Computed values

According to r²SCAN, Ge2SnSi2C3 (P1, no. 1) has a density of 5.097 g/cm³, a mean distance to the nearest neighbour of 1.893 Å, a lattice constant a of 5.941 Å, a lattice constant b of 5.958 Å, a lattice constant c of 7.763 Å and a mean distance from Si to its 2 nearest neighbours of 1.928 Å.

At the r²SCAN level, a neutral C interstitial in Sc2HfB6 (P6/mmm) (27-atom cell) shows a density of states within about 0.4 eV of the Fermi level of 0.200 states/eV per atom.

In experiments on CuCNS (P63mc), the band gap is 3.6 eV. According to HSE, hexagonal beta-CuCNS has a calculated widest gap near the Fermi level of 3.215 eV and a calculated gap between filled and empty levels of 3.215 eV.

According to PBEsol+DMFT, a (100)-oriented CoRh2Cr surface (I4/mmm, no. 139) (7.4 Å film) has a calculated band gap of 0.00 eV.

According to r²SCAN, La6As2S (C2/m, no. 12) has a mean distance from La to its 2 nearest neighbours of 3.031 Å.

At the HSE level, a neutral W-on-Te antisite (next to 2 Mo and 1 W) in WMo3Se6Te2 (Pm) (24-atom cell, from the pure elements) (remark: doubtful: it includes the strain energy of another functional's geometry) shows a formation energy of 5.48 eV.

At the HSE12s level, a (010)-oriented Co3PdSiGe3 surface (Cm, no. 8) (3.6 Å film) (remark: doubtful: it includes the strain energy of another functional's geometry) shows a surface energy of 1.51 J/m2.

At the r²SCAN level, a (010)-oriented Mo3W2Ta3 surface (Immm, no. 71) (9.0 Å film) shows a work function of 4.68 eV.

At the LDA level, the (10-10) surface of CaCu2Si (R-3m) (5.9 Å film) shows a density of states within about 0.2 eV of the Fermi level of 0.542 states/eV per atom.

At the GGA-PBEsol level, the (100) surface of LaPdMnGe2 (I-4m2) (6.4 Å film) shows a work function of 3.84 eV.

At the MS0 level, Au3CuZrLi (R3m, no. 160) shows a formation energy of -0.40 eV/atom.

According to rVV10, I_{Se} (3-fold site) in As2SSe2 (C2/m, no. 12) (1 in 12) (remark: doubtful) has a net spin moment of the cell of 0.405 μB and a largest spin moment on one atom of 0.063 μB.

At the HSE level, a (11-20)-oriented ZnRh2Ba surface (R-3m, no. 166) (8.8 Å film) shows a calculated band gap of 0.00 eV.

According to r²SCAN, a (10-10)-oriented Pt5Fe surface (P-62m, no. 189) (12.4 Å film) has a magnetic moment of 0.92 μB/atom.

According to LDA, the (110) surface of NiCuAl2 (Fm-3m) (4.1 Å film) (remark: doubtful) has a density of states within about 0.2 eV of the Fermi level of 0.323 states/eV per atom.

According to GGA-PBEsol, a slab cut parallel to the (100) plane of Al2GaAuLa (about 9 Å thick ({100} on the underlying tetragonal axes), with In for the outermost Al) has a mean distance to the nearest neighbour of 2.712 Å, a height between the outermost atoms of 7.556 Å and a distance from a replaced site to the nearest atom of the rest of the film of 2.740 Å.

At the r2SCAN+rVV10 level, a (001)-oriented orthorhombic CsO4I surface (Pnma, no. 62) (14.4 Å film) shows a calculated smallest direct gap of 3.365 eV.

According to SevenNet-l3i5+D3(BJ) (machine-learned potential), neutral V_{Ba} in ZnCaBaSe3 (Cmcm, no. 63) (36-atom cell, from the pure elements) has a formation energy of 5.78 eV.

At the GGA-PBEsol level, neutral V_{In} in InAgGeSe4 (I-4, no. 82) (35-atom cell, from the pure elements) (remark: doubtful: this method may have relaxed the cell to another structure than the given one) shows a formation energy of 3.16 eV.

At the GGA-PBEsol level, a (110)-oriented ZnCu2Au surface (Pmm2, no. 25) (10.8 Å film) shows a work function of 4.94 eV.

At the BEEF-vdW level, a (010)-oriented Sn5S6 surface (C2/m, no. 12) (5.6 Å film) shows a surface energy of 0.64 J/m2.

At the HSE level, a neutral Cu interstitial in Sr6N2OF3 (C2/m) (36-atom cell, from the pure elements) (remark: doubtful: it includes the strain energy of another functional's geometry) shows a formation energy of 1.92 eV.

At the r²SCAN level, Sb substituting for Se in Co3Se4 (I41/amd) (1 in 16) shows a density of states within about 0.4 eV of the Fermi level of 0.728 states/eV per atom.

According to LDA, a (110)-oriented Bi5Ga2Ba5 surface (C2/m, no. 12) (9.0 Å film) has a work function of 2.62 eV.